crystal & symmetry & system & theory & remark & result & experimental value \\
\hline
glaserite-type K$_3$ScV$_2$O$_8$ & - & barium atom occupying a potassium lattice site (12-fold site), 11.1% Ba doping & vdW-DF2 & doubtful: the moment doesn't fit the electron count, so bands are partly filled on this k-mesh & calculated largest spacing between adjacent energy levels near the Fermi level 2.869 eV; calculated ε(lowest unoccupied) − ε(highest occupied) 0.000 eV & - \\
BaZnSe$_2$ & No. 84 & gallium atom occupying a zinc lattice site, 1 out of 8 & HSE06 & - & calculated largest spacing between adjacent energy levels near the Fermi level 2.022 eV; calculated ε(lowest unoccupied) − ε(highest occupied) 0.462 eV; total spin moment m$_s$ of the cell 1 Bohr magnetons; maximum site-projected spin moment 0.234 Bohr magnetons & - \\
beta-copper(I) iodide & No. 164 & - & B3LYP & - & calculated largest spacing between adjacent energy levels near the Fermi level 3.350 eV; calculated ε(lowest unoccupied) − ε(highest occupied) 3.350 eV & CuI (F-43m): band gap = 2.95 eV \\
TiSiC2 & P-4m2 & neutral Ti-on-Si antisite, 32-atom cell & CAM-B3LYP & - & calculated largest spacing between adjacent energy levels near the Fermi level 4.213 eV; calculated ε(lowest unoccupied) − ε(highest occupied) 4.213 eV & - \\
Ra$_2$TlTaO$_6$ & No. 225 & tin atom occupying a thallium lattice site, 1 out of 4 & HSE06 & - & calculated largest spacing between adjacent energy levels near the Fermi level 3.205 eV; calculated ε(lowest unoccupied) − ε(highest occupied) 0.000 eV & - \\
Mg$_3$Cd$_3$S$_5$Se & No. 6 & silver atom occupying a magnesium lattice site (site 3 of 3), 1 out of 6 & HSE06 & - & calculated largest spacing between adjacent energy levels near the Fermi level 2.170 eV; calculated ε(lowest unoccupied) − ε(highest occupied) 0.059 eV; maximum site-projected spin moment 0.212 Bohr magnetons & - \\
CaMgAsO4F & C2/c & - & optB88-vdW & - & calculated largest spacing between adjacent energy levels near the Fermi level 4.442 eV; calculated ε(lowest unoccupied) − ε(highest occupied) 4.442 eV & - \\
MgAg2TiSe4 & I-4 & neutral Ti-on-Mg antisite, 32-atom cell & HSE06 & - & calculated largest spacing between adjacent energy levels near the Fermi level 0.930 eV; calculated ε(lowest unoccupied) − ε(highest occupied) 0.874 eV; total spin moment m$_s$ of the cell 2 Bohr magnetons; maximum site-projected spin moment 1.520 Bohr magnetons & - \\
K2NaInAs2 & C2/c & Ge substituting for As, 1 in 8 & HSE06 & - & calculated largest spacing between adjacent energy levels near the Fermi level 0.753 eV; calculated ε(lowest unoccupied) − ε(highest occupied) 0.753 eV; total spin moment m$_s$ of the cell 1 Bohr magnetons; maximum site-projected spin moment 0.360 Bohr magnetons & - \\
CsAuSe$_2$S & No. 15 & - & HSE06 & - & calculated largest spacing between adjacent energy levels near the Fermi level 2.548 eV; calculated ε(lowest unoccupied) − ε(highest occupied) 2.548 eV & - \\
MgBeSi$_2$As$_4$ & No. 82 & gallium atom occupying a silicon lattice site (site 2 of 2), 1 out of 10 & HSE06 & - & calculated largest spacing between adjacent energy levels near the Fermi level 1.779 eV; calculated ε(lowest unoccupied) − ε(highest occupied) 0.000 eV & - \\
ordered Hf$_{0.6}$Zr$_{0.4}$Se$_2$ & - & atomically thin sheet & r2SCAN+D3(BJ)-ATM & - & calculated largest spacing between adjacent energy levels near the Fermi level 0.866 eV; calculated ε(lowest unoccupied) − ε(highest occupied) 0.866 eV & - \\
Si2CN4 & Aea2 & Mn substituting for Si, 12.5% Mn & HSE06 & - & calculated largest spacing between adjacent energy levels near the Fermi level 1.862 eV; calculated ε(lowest unoccupied) − ε(highest occupied) 1.862 eV; total spin moment m$_s$ of the cell 3 Bohr magnetons & - \\
akimotoite (MgSiO3) & R-3 & Pb substituting for Mg, 1 in 8 & BLYP & - & calculated largest spacing between adjacent energy levels near the Fermi level 4.246 eV; calculated ε(lowest unoccupied) − ε(highest occupied) 4.246 eV & undoped MgSiO3 (enstatite, Pbca): band gap = 8.8 eV (300 K, normal-incidence specular reflectance) \\
α-gallium oxide & - & gold atom occupying a gallium lattice site, 6.25% Au doping & LDA & doubtful & calculated largest spacing between adjacent energy levels near the Fermi level 1.445 eV & undoped Ga2O3 (α, corundum, R-3c): band gap = 5.1 eV \\
CuCd$_2$GaS$_4$ & No. 8 & - & r2SCAN & - & calculated largest spacing between adjacent energy levels near the Fermi level 0.278 eV; calculated ε(lowest unoccupied) − ε(highest occupied) 0.278 eV & - \\
cubic yttrium oxide & - & vanadium atom occupying an yttrium lattice site (site 1 of 2), 1 out of 16 & HSE06 & doubtful & calculated largest spacing between adjacent energy levels near the Fermi level 3.356 eV & undoped Y2O3 (Ia-3): band gap = 5.6 eV (approximate value) \\
MnSb$_2$S$_4$ & No. 2 & selenium atom occupying a sulfur lattice site (site 4 of 4), 1 out of 16 & HSE06 & not the ground state & calculated largest spacing between adjacent energy levels near the Fermi level 1.572 eV; calculated ε(lowest unoccupied) − ε(highest occupied) 1.572 eV; total spin moment m$_s$ of the cell 20 Bohr magnetons; maximum site-projected spin moment 4.483 Bohr magnetons & undoped MnSb2S4 (phase not stated): band gap = 1.0 eV (600 to 750 K, thermal gap, electrical conductivity) \\
ordered Sn$_{0.6}$Ge$_{0.4}$SSe & No. 1 & tellurium atom occupying a sulfur lattice site (site 2 of 5), 1 out of 10 & HSE06+D3(BJ) & - & calculated largest spacing between adjacent energy levels near the Fermi level 0.749 eV; calculated ε(lowest unoccupied) − ε(highest occupied) 0.749 eV & - \\
LiLa$_2$AuO$_2$Te$_2$ & No. 115 & neutral gold on the tellurium site, 32-site supercell & HSE06 & doubtful: a missing or small moment may come from starting with too little spin, or none & calculated largest spacing between adjacent energy levels near the Fermi level 0.681 eV; calculated ε(lowest unoccupied) − ε(highest occupied) 0.000 eV; total spin moment m$_s$ of the cell 0.000 Bohr magnetons; maximum site-projected spin moment 0.000 Bohr magnetons & - \\
InAl3P4 & R3m & Tl substituting for In, 1 in 4 & PBEsol & - & calculated largest spacing between adjacent energy levels near the Fermi level 0.962 eV; calculated ε(lowest unoccupied) − ε(highest occupied) 0.962 eV & - \\
lead(II) oxide (PbO) & No. 19 & indium atom occupying a lead lattice site (site 2 of 2), 1 out of 16 & DD-RSH-CAM & - & calculated largest spacing between adjacent energy levels near the Fermi level 1.594 eV; calculated ε(lowest unoccupied) − ε(highest occupied) 1.594 eV; total spin moment m$_s$ of the cell 1 Bohr magnetons; maximum site-projected spin moment 0.117 Bohr magnetons & undoped PbO (phase not stated): band gap = 1.9 eV (298 K) \\
SbAsTe$_3$ & No. 62 & - & r2SCAN+D4 & - & calculated largest spacing between adjacent energy levels near the Fermi level 0.598 eV; calculated ε(lowest unoccupied) − ε(highest occupied) 0.598 eV & - \\
MgZn$_5$S$_4$Se$_2$ & No. 156 & - & HSE06 & - & calculated largest spacing between adjacent energy levels near the Fermi level 2.797 eV; calculated ε(lowest unoccupied) − ε(highest occupied) 2.797 eV & - \\
γ-tungsten trioxide & - & zirconium atom occupying a tungsten lattice site (site 2 of 2), 1 out of 8 & HSE06 & doubtful: the moment doesn't fit the electron count, so bands are partly filled on this k-mesh & calculated largest spacing between adjacent energy levels near the Fermi level 2.091 eV; calculated ε(lowest unoccupied) − ε(highest occupied) 0.000 eV; total spin moment m$_s$ of the cell 1 Bohr magnetons; maximum site-projected spin moment 0.345 Bohr magnetons & undoped WO3 (P21/c): band gap = 2.75 eV (crystalline) \\
CsLiHgTe$_2$ & No. 119 & - & BLYP & - & calculated largest spacing between adjacent energy levels near the Fermi level 1.010 eV; calculated ε(lowest unoccupied) − ε(highest occupied) 1.010 eV & - \\
ordered Cd$_{0.4}$Zn$_{0.6}$S & No. 8 & - & r2SCAN0 & - & calculated largest spacing between adjacent energy levels near the Fermi level 3.588 eV; calculated ε(lowest unoccupied) − ε(highest occupied) 3.588 eV & - \\
ordered Ge$_{0.6875}$Si$_{0.3125}$ & No. 160 & - & HSE06 & - & calculated largest spacing between adjacent energy levels near the Fermi level 1.035 eV; calculated ε(lowest unoccupied) − ε(highest occupied) 1.035 eV & - \\
K$_3$Ag$_3$As$_2$ & No. 166 & germanium atom occupying an arsenic lattice site, 1 out of 8 & HSE06 & doubtful & calculated largest spacing between adjacent energy levels near the Fermi level 0.501 eV; calculated ε(lowest unoccupied) − ε(highest occupied) 0.501 eV & - \\
In3GaAl2Sb6 & P2 & Tl substituting for In (site 1 of 2), 1 in 6 & MS-PBEl & - & calculated largest spacing between adjacent energy levels near the Fermi level 0.211 eV; calculated ε(lowest unoccupied) − ε(highest occupied) 0.211 eV & - \\
ordered Cd$_{0.75}$Zn$_{0.25}$S$_{0.25}$Se$_{0.75}$ & No. 38 & neutral selenium vacancy (next to 2 Cd and 2 Zn), 32-site supercell & HSE06 & - & calculated largest spacing between adjacent energy levels near the Fermi level 1.687 eV; calculated ε(lowest unoccupied) − ε(highest occupied) 1.687 eV & - \\
cubic boron nitride & - & gallium atom occupying a boron lattice site, 1 out of 27 & PBEsol+D3 & - & calculated largest spacing between adjacent energy levels near the Fermi level 4.200 eV; calculated ε(lowest unoccupied) − ε(highest occupied) 4.200 eV & undoped BN (cubic, F-43m): band gap = 6.4 eV \\